hybrid DFT (HSE06) run on V2MoSi2 (vanadium molybdenum silicide) in P4/mbm, #127 finished: bulk modulus B = 225 GPa
MACE-MPA-0 (machine-learned potential) run on Y3Li4Ge4 in Immm, on the lattice of Y3Cu4Ge4 finished: bulk modulus B = 83 GPa
DFT (PBEsol) run on Au5NiAs (gold nickel arsenide) in P4/mmm, #123 finished: bulk modulus B = 139 GPa
DFT (PBEsol) run on Fe7Al intermetallic in I4/mmm, #139 finished: bulk modulus B = 166 GPa
DFT (r2SCAN) run on SnGeTe2 in P4/mmm finished: bulk modulus B = 47 GPa
DFT (PBEsol) run on CaMgZnSi2 (calcium magnesium zinc silicide) in I-4m2, #119 finished: bulk modulus B = 64 GPa
rev-vdW-DF2 run on BeSe in P-3m1 finished: bulk modulus B = 36 GPa; vs measured: BeSe (zinc blende (B3), F-43m): bulk modulus = 92.2 GPa (powder, 300 K)
hybrid DFT (HSE06) run on Eu2InBi5 in I4/mmm (remark: not the ground state) finished: bulk modulus B = 45 GPa
DFT (PBEsol) run on Pd2CuSn intermetallic in P4/mmm, #123 finished: bulk modulus B = 166 GPa
DFT (PBEsol) run on ZrScZn4 intermetallic in P63mc, #186, on the lattice of ScAgZn4 finished: bulk modulus B = 126 GPa
PET-OMat-S (machine-learned potential) run on Cd4Mg4Te3SSe4 in P1, #1 finished: bulk modulus B = 31 GPa
DFT (r2SCAN) run on Y4Ni4Ga intermetallic in C2/m, #12 finished: bulk modulus B = 90 GPa
DFT (r2SCAN) run on ScGa intermetallic in Pnma, #62 finished: bulk modulus B = 85 GPa
PET-OMat-S (machine-learned potential) run on Ta3Mo4 intermetallic in I4mm, #107 finished: bulk modulus B = 226 GPa
MACE-MPA-0 (machine-learned potential) run on Ga2B6N5P3 in P3m1 finished: bulk modulus B = 199 GPa
vdW-DF2 run on rock-salt cadmium(II) oxide finished: bulk modulus B = 112 GPa; vs measured: bulk modulus = 147 GPa (powder, high-pressure X-ray diffraction)